First-principles data

Formula	Symmetry	Case	expt.	Theory	Remark	Top optical phonon [cm⁻¹]
GeTe (germanium telluride)	Cmc2_1, no. 36	on the lattice of SiTe	unstrained GeTe (rhombohedral ferroelectric, R3m): highest zone-centre phonon 127 cm⁻¹ (Raman scattering)	r2SCAN+D3(BJ)	without LO-TO splitting	293
CsWBr6 (cesium hexabromotungstate(V))	R-3m, no. 166	+4.5% biaxial strain in the (0001) plane	-	PBEsol	without LO-TO splitting	226